Lu₂Ti₂O₇ (C2/m, #12), 300 K / DFT (r2SCAN) / κ_L: 5.8 W/(m K) / κ_L (isotopically pure): 5.8 W/(m K) / lattice thermal conductivity κ_L for 100 nm grains: 3.7 W/(m K) / thermal diffusivity due to phonons: 2.6 mm²/s / volumetric specific heat at constant volume: 2.22 MJ/(m³ K) / specific-heat-weighted anharmonic phonon linewidth in percent of frequency: 2.8
CaAuIn₂ (Cmcm, #63) / PBEsol + SOC / a-axis resistivity at 300 K: 14 μΩ cm / ρ (I ∥ b) at 300 K: 20 μΩ cm / ρ (I ∥ c) at 300 K: 17 μΩ cm; vs measured: resistivity 25 μΩ cm (295 K)
BaCu2Si2O7 (Pnma), at 300 K / DFT (r2SCAN) / κ_L: 3.5 W/(m K) / κ_L (isotopically pure): 3.6 W/(m K) / lattice thermal conductivity κ_L for 100 nm grains: 2.6 W/(m K) / thermal diffusivity due to phonons: 1.6 mm²/s / volumetric specific heat at constant volume: 2.23 MJ/(m³ K) / specific-heat-weighted anharmonic phonon linewidth in percent of frequency: 1.6
PtS (P42/mmc) / DFT (r2SCAN) / mean force-constant self-term for Pt: 251 N/m / mean force-constant self-term for S: 267 N/m
W (Pm-3n) / DFT (r2SCAN) / dω_max/dP: 1.7 cm-1/GPa / mode gamma of the highest-energy phonon: 2.12 / min. Grüneisen γ (modes ≥ 50 cm-1): 1.1 / B: 315 GPa; vs measured: W (bcc, Im-3m): bulk modulus 323.2 GPa
Li₆ZnO₄ (P4₂/nmc, #137) / DFT (r2SCAN) / atomic volume: 8.8 A^3/atom
MgZrN2 (R-3m), electrons / r²SCAN + SOC / Seebeck coefficient S at T = 600 K and doping concentration 1e+18 cm⁻³: -585 μV/K / Seebeck coefficient S at T = 600 K and doping concentration 1e+19 cm⁻³: -388 μV/K / Seebeck coefficient S at T = 600 K and doping concentration 1e+20 cm⁻³: -199 μV/K / Seebeck coefficient S at T = 600 K and doping concentration 1e+21 cm⁻³: -64 μV/K
ZrSeS (P3m1, #156) / r²SCAN and r²SCAN+rVV10 (remark: signs depend on the cell's orientation) / linear electrooptic coefficient r51 (electronic only): -0.91 pm/V / linear electrooptic coefficient r22 (electronic only): -2.10 pm/V / linear electrooptic coefficient r33 (electronic only): 2.43 pm/V / linear electrooptic coefficient r13 (electronic only): -0.45 pm/V
α-NaMnO2 (C2/m) / r²SCAN+U / one-dimensional rms displacement of Na atoms at 298 K: 0.091 Å / one-dimensional rms displacement of Mn atoms at 298 K: 0.068 Å / one-dimensional rms displacement of O atoms at 298 K: 0.078 Å
BaLaCuTeS₂ (Cmcm, #63), positive charge carriers (holes) / HSE06 + SOC / Seebeck coefficient S at T = 900 K and doping concentration 1e+18 cm⁻³: 637 μV/K / Seebeck coefficient S at T = 900 K and doping concentration 1e+19 cm⁻³: 439 μV/K / Seebeck coefficient S at T = 900 K and doping concentration 1e+20 cm⁻³: 244 μV/K / Seebeck coefficient S at T = 900 K and doping concentration 1e+21 cm⁻³: 79 μV/K
Bi2GeO5 (Cmc21) / DFT (r2SCAN) / maximum Pockels coefficient r_max: 9.99 pm/V / largest EO figure of merit n³r: 110 pm/V / largest n³r divided by the dielectric constant along the field: 2.89 pm/V
pyrochlore La₂Ti₂O₇ (Fd3̄m, #227), free carriers (electrons) / HSE06 + SOC / Seebeck coefficient S at T = 300 K and doping concentration 1e+18 cm⁻³: -551 μV/K / Seebeck coefficient S at T = 300 K and doping concentration 1e+19 cm⁻³: -355 μV/K / Seebeck coefficient S at T = 300 K and doping concentration 1e+20 cm⁻³: -174 μV/K / Seebeck coefficient S at T = 300 K and doping concentration 1e+21 cm⁻³: -84 μV/K